CoCu2Pd2 (space group No. 156), under an applied pressure of 16 GPa by r²SCAN+rVV10 → density of states within about 0.2 eV of the Fermi energy 0.656 states/eV per atom, spin polarization P close to the Fermi level -67.16 %, maximum local spin moment 2.076 Bohr magnetons
La3Al2 (space group No. 71) by r²SCAN → density of states within about 0.2 eV of the Fermi energy 0.692 states/eV per atom, Drude ħω_p (rms average over x, y and z) 2.905 eV, orientationally averaged ρλ figure of merit 24.57 10⁻¹⁶ Ω m²
Heusler NbCo2Al (space group No. 225), under biaxial strain of +1.6% in the (001) plane by WC → density of states within about 0.2 eV of the Fermi energy 0.375 states/eV per atom, average Fermi velocity 2.927 10⁵ m/s, spin polarization P close to the Fermi level 47.84 %, maximum local spin moment 0.948 Bohr magnetons; vs measured: unstrained NbCo2Al (Fm-3m): ordered moment 0.67 μB (for Co)
BaAu3Ga (space group I4mm), on the lattice of BaAu3Si by GGA-PBEsol → density of states within about 0.2 eV of the Fermi energy 0.457 states/eV per atom, Drude ħω_p (rms average over x, y and z) 4.576 eV, in-plane Drude plasma frequency 4.912 eV, free-carrier plasma energy in the c direction 3.817 eV, orientationally averaged ρλ figure of merit 15.36 10⁻¹⁶ Ω m², ab-plane ρ × λ 13.66 10⁻¹⁶ Ω m²
SbTe2 (space group No. 12), lattice fixed to that of AsTe2 by LAK → density of states within about 0.2 eV of the Fermi energy 0.424 states/eV per atom
TiMo2 (space group No. 67) by DFT-LDA → density of states within about 0.2 eV of the Fermi energy 1.199 states/eV per atom
SnGe5 (space group No. 44), +4.5% (010) biaxial strain, out-of-plane dimension fixed by rSCAN → density of states within about 0.2 eV of the Fermi energy 0.048 states/eV per atom
CdCu (space group No. 187), lattice fixed to that of AuCu by GGA-PBEsol → density of states within about 0.2 eV of the Fermi energy 0.294 states/eV per atom, average Fermi velocity 11.68 10⁵ m/s